Sn4GeSe10 (space group C2/m) by r²SCAN+D3(BJ)-ATM → formation energy -0.37 eV/atom
TaWO4, (100)-oriented slab, about 8 Å thick ({001} on the underlying tetragonal axes), with Mo for the outermost Ta by PBEsol+DMFT → largest lasting moment of a d shell in the paramagnet 0.548 μB, largest instantaneous moment of a d shell 1.686 μB
MoTe2 (space group P-6m2), sheet, 4 layers by rVV10 → electron affinity 4.10 eV; vs observed: MoTe2 (P63/mmc): electron affinity = 4.14 eV (film, 5.6 nm, UPS valence edge combined with the Tauc gap)
TiCrAl6 (space group P4/mmm) by r2SCAN → net magnetic moment 0.29 μB/atom